First-principles data

* MnGa2O4 (manganese gallium oxide) (C2/m, #12), (110) face, slab thickness = 14.3 Å: HSE06 (remark: not the ground state) mean distance to the nearest neighbour 1.895 Å, distance between the film's outermost nuclei 13.19 Å, shortest distance between two atoms 1.788 Å
* Cu3Au-type Pt3Sn: WC density of states within about 0.4 eV of the Fermi level 0.346 states/eV per atom
* intermetallic Y4Zn3In (R-3m, #166), In-site Hg (HgIn), substituted fraction x = 1/4: PET-OMAD-S (machine-learned potential) substitution energy -0.05 eV
* Ta2Pd9Ni (P4/mmm), neutral Ni vacancy, 48-atom cell: r²SCAN+rVV10 (remark: doubtful) net spin moment of the cell 4.744 μB
* purple gold (AuAl2), Al-site Pb (PbAl), substituted fraction x = 1/16: HSE06 (remark: doubtful: it includes the strain energy of another functional's geometry) substitution energy 1.56 eV
* Ti5Si3 (I4/mcm), Ge substituting for Si (10-fold site), 1 in 12: PBEsol density of states within about 0.4 eV of the Fermi level 1.018 states/eV per atom
* Ag2GaBS4 (I-4, #82): HISS computed band gap 3.38 eV
* AgAsS (Pnma), (001) surface, 8.9 Å film: PET-OMat-S (machine-learned potential) surface energy 0.70 J/m²
* NaOsF6 (sodium osmium fluoride) (C2, #5): HSE06 largest spin moment on one atom 2.350 μB
* NbMoN (P4/nmm), (100) surface, 6.1 Å film: HISS density of states within about 0.2 eV of the Fermi level 0.444 states/eV per atom
* intermetallic BaMg6Ga4 (P-6m2, #187), neutral antisite Mg on the Ga sublattice (MgGa) (9-fold site), supercell of 33 atoms: HSE06 density of states within about 0.4 eV of the Fermi level 0.288 states/eV per atom
* Ti3Cu4Si4 (Immm): PET-OMAD-S (machine-learned potential) energy of formation -0.51 eV per atom
* KAuCdSe2 (potassium gold cadmium selenide) (P-1, #2), neutral interstitial Au (Au_{i}), supercell of 30 atoms: LDA computed widest gap near the Fermi level 1.322 eV, computed gap between filled and empty levels 0.000 eV
* Ti2Mo2S7Te (P3m1), Bi substituting for Ti (3-fold site), 1 in 8: r²SCAN+D3(BJ) lattice constant a 3.279 Å, lattice constant c 25.28 Å, mean distance from the doped site to its 3 nearest neighbours 2.540 Å, change in volume per atom 2.025 %
* HfMoS2TeSe (Imm2, #44): PET-MAD-S 1.6 (machine-learned potential) energy of formation -1.01 eV per atom
* intermetallic RuCu2Al6 (0001) (P-3m1, #164), slab thickness = 10.2 Å: HSE06 (remark: doubtful: it includes the strain energy of another functional's geometry) surface energy 1.38 J/m²
* WMoS4 (tungsten molybdenum sulfide) (Cm, #8), isolated sheet, number of layers: 1: GW (G₀W₀@r²SCAN) computed band gap 2.71 eV [observed: WMoS4 (alloy, P63/mmc): optical gap 1.87 eV (1 layer, reflectance contrast at room temperature)]
* Cr5BSi3 (P6_3/mcm, #193), Cr-site Nb (NbCr) (8-fold site), substituted fraction x = 1/20: r2SCAN (remark: doubtful) net spin moment of the cell 22.27 μB
* intermetallic Ta2Co3Au2 (R-3m, #166), neutral vacancy on the Au sublattice (VAu), supercell of 28 atoms: PBEsol density of states within about 0.4 eV of the Fermi level 0.810 states/eV per atom, net spin moment of the cell 0.065 μB, largest spin moment on one atom 0.574 μB
* Ca2ZnGa4Al3 (P-4m2): r2SCAN density of states within about 0.4 eV of the Fermi level 0.197 states/eV per atom
* intermetallic Ir5Rh3 (Cmmm, #65): HSE06 density of states within about 0.4 eV of the Fermi level 0.824 states/eV per atom
* β-Ge3N4 (P63/m), Cu substituting for Ge, 1 in 18: CAM-B3LYP (remark: doubtful) computed widest gap near the Fermi level 4.040 eV
* Mg2PbSnS4 (magnesium lead tin sulfide) (P2/m, #10), neutral vacancy on the Mg sublattice (VMg) (site 2 of 2), relative to the pure elements, supercell of 32 atoms: r2SCAN defect formation energy 2.99 eV
* Ti6CN (P-31c, #163), neutral antisite N on the C sublattice (NC), supercell of 48 atoms: HSEsol (remark: doubtful: the average over energy may be far from the value at the Fermi level itself, and can even change the other way) density of states within about 0.4 eV of the Fermi level 0.530 states/eV per atom
* intermetallic V9W (P2_1/m, #11): r2SCAN volume 13.5 Å³ per atom
* La3Te2S (11-20) (P-3m1, #164), slab thickness = 8.6 Å: HSE06 work function 2.64 eV
* MgZnO2 (P-4m2), (100) surface, 11.3 Å film: PBEsol ionization potential 5.61 eV
* HfTa2C2 (hafnium tantalum carbide) (Immm, #71), (010) face, slab thickness = 4.3 Å: vdW-DF3-opt1 work function 3.96 eV
* EuSeO3Cl (Pnma, #62), Se-site Ga (GaSe), substituted fraction x = 1/4: v2-sregTM density of states within about 0.4 eV of the Fermi level 0.674 states/eV per atom, spin polarisation near the Fermi level 94.72 %, net spin moment of the cell 23 μB, largest spin moment on one atom 5.929 μB
* Si5C3 (I-42m, #121), neutral vacancy on the Si sublattice (VSi) (3-fold site), 40-atom cell, C-rich growth conditions: PBEsol+D3(BJ) (remark: doubtful: it includes the strain energy of another functional's geometry) defect formation energy 2.61 eV
* CaIr2Ge2 (calcium iridium germanide) (I4/mmm, #139), Ir-site Fe (FeIr), substituted fraction x = 1/10: r²SCAN+SOC density of states within about 0.4 eV of the Fermi level 0.330 states/eV per atom
* Sr2OTe (Cmcm), (010) surface, 14.6 Å film: HISS electron affinity 1.28 eV